DFT results

| Crystal | Symmetry | Method | Cell volume per atom [Å³/atom] | measured |
|---|---|---|---|---|
| CsAu2Tl | #225 | r²SCAN | 31 | - |
| LiAuF4 | P21/c | r²SCAN | 14 | LiAuF4 (C2/c): volume = 12.22 Å³/atom (diffraction) |